Computed values

ZnCu2GeTe2S2(100) surface (C2, No. 5) was studied in r²SCAN+rVV10, where its ionization energy (IE) calculated with a semilocal XC functional equals 4.58 eV and its EA (semi-local DFT) equals 4.32 eV.
Zn2CaAs2(11-20) surface (P-3m1, No. 164) was studied in r²SCAN+rVV10, where its ionization energy (IE) calculated with a semilocal XC functional equals 4.10 eV and its EA (semi-local DFT) equals 3.15 eV.
Within r²SCAN+rVV10, chalcopyrite InCuTe2(110) surface (atoms: as cut, against: water) is found to have an ionization energy (IE) calculated with a semilocal XC functional of 4.71 eV and an EA (semi-local DFT) of 4.25 eV.
Within r²SCAN+rVV10, the (010) surface of Tl2SiS3 (P-1) is found to have an ionization energy (IE) calculated with a semilocal XC functional of 5.09 eV and an EA (semi-local DFT) of 2.90 eV.
Within r²SCAN+rVV10, the (11-20) surface of ScAlCO (P63mc) is found to have an ionization energy (IE) calculated with a semilocal XC functional of 4.29 eV and an EA (semi-local DFT) of 2.81 eV.
Within r²SCAN+rVV10, zinc-blende ZnTe(110) surface is found to have an ionization energy (IE) calculated with a semilocal XC functional of 5.36 eV and an EA (semi-local DFT) of 3.53 eV. Experiment gives it an ionisation energy of 5.76 eV ((110) face). Experiment gives ZnTe (F-43m) an electron affinity of 3.5 eV (300 K).
Zn3MgSe4(110) surface (I-42m, No. 121) was studied in r²SCAN+rVV10, where its ionization energy (IE) calculated with a semilocal XC functional equals 6.12 eV and its EA (semi-local DFT) equals 3.93 eV.
The (110) surface of zinc-blende MgSe (F-43m) was studied in r2SCAN, where its ionization energy (IE) calculated with a semilocal XC functional equals 6.57 eV and its EA (semi-local DFT) equals 3.26 eV.